SnSi<sub>2</sub>Ge<sub>3</sub> (I-4m2), +1.5% equibiaxial strain in (001) by GGA-PBEsol (remark: without LO-TO splitting) => highest zone-center phonon frequency 367 cm⁻¹
Sb<sub>2</sub>STe<sub>2</sub>, free-standing 2D crystal, ε<sub>biax</sub> = -0.75% in plane by GGA-PBEsol (remark: doubtful) => ionization potential 4.82 eV
BaH2 (P63/mmc) by HSE06 hybrid DFT => calculated smallest direct gap 3.641 eV
ordered CdS<sub>0.5</sub>Te<sub>0.5</sub> (R3m) by GGA-PBEsol => volume 29.3 Å³ per atom
IrSi (Pm-3m) by SevenNet-0 (machine-learned potential) => formation energy -0.40 eV per atom [lab value: IrSi (Pnma): formation enthalpy = -129 kJ/mol]
InGa<sub>2</sub>AlSe<sub>6</sub> (R3), uniaxial [0001] strain of -2% by DFT-LDA (remark: doubtful: the k-mesh, or the interpolation on it, may be too coarse) => density of states within about 0.2 eV of the Fermi level 0.012 states/eV per atom
AgCuCoSn (F-43m) by LAK => net magnetic moment 0.43 μB per atom
CsCl-type CoSi (Pm-3m) by WC => net magnetic moment 0.32 μB per atom
CaZn3O4 (I-42m), +1% uniaxial strain along [100] by DFT-LDA => volume 12.5 Å³ per atom
trigonal Te (P3121), +2% biaxial strain in the (0001) plane, other dimensions held by GGA-PBE => mean distance to the nearest neighbour 2.879 Å, shortest distance from Te to its first shell of neighbours 2.879 Å, longest distance from Te to its first shell of neighbours 3.585 Å
Mg<sub>5</sub>S<sub>3</sub>SeTe (R3m) by PET-OMat-S (machine-learned potential) => lowest optical phonon at the zone centre (negative if imaginary) 34.40 cm⁻¹
Mn<sub>2</sub>NiAg (P4/mmm) by DFT-LDA => calculated band gap 0.00 eV
Cu<sub>3</sub>In<sub>2</sub>AlO<sub>6</sub> (C2/m) by GGA-PBEsol (remark: doubtful) => hole mass (harmonic mean over directions) 3.590 m_e
ordered Sc<sub>0.5</sub>Al<sub>0.5</sub>N (P4/mmm), -2.4% equibiaxial strain in (100) by GW (G0W0@LDA) => calculated band gap 1.43 eV
Sr2SnTiO6 (Fm-3m) by r2SCAN meta-GGA => calculated band gap 3.57 eV
VNI, free-standing 2D crystal by GGA-PBEsol => work function 4.16 eV
WSnTe<sub>4</sub>, free-standing 2D crystal by GGA-PBEsol => mean distance to the nearest neighbour 2.767 Å, height between the outermost atoms 3.688 Å, lattice constant a 3.481 Å, lattice constant b 7.238 Å, mean distance from the Sn site to its 6 nearest neighbours 3.042 Å
CoNi<sub>3</sub>Si<sub>8</sub> (Imma) by r2SCAN meta-GGA (remark: doubtful) => density of states within about 0.4 eV of the Fermi level 0.149 states/eV per atom
Sr<sub>2</sub>TiRuO<sub>6</sub> (P4/mbm) by WC => density of states within about 0.4 eV of the Fermi level 0.295 states/eV per atom, spin polarisation near the Fermi level -14.95 %, largest spin moment on one atom 0.797 μB
MgTaNbO6 (P42nm) by MACE-MPA-0+D3(BJ) (machine-learned potential) (remark: without LO-TO splitting) => highest zone-center phonon frequency 861 cm⁻¹
TiGeSi (C2/c), -0.8% equibiaxial strain in (001) by GGA-PBEsol => volume 14.5 Å³ per atom
beta-tridymite SiO2 (P63/mmc) by rigid-ion Morse (force field) => volume 17.0 Å³ per atom [lab value: volume = 15.23 Å³/atom (diffraction)]
Rb<sub>4</sub>TiPtBr<sub>12</sub> (P-3m1) by GGA-PBE (remark: doubtful: it includes the strain energy of another functional's geometry) => formation energy -1.30 eV per atom
FeIn2S4 (Fd-3m), spins ferromagnetic by HSE03 => largest spin moment on one atom 3.388 μB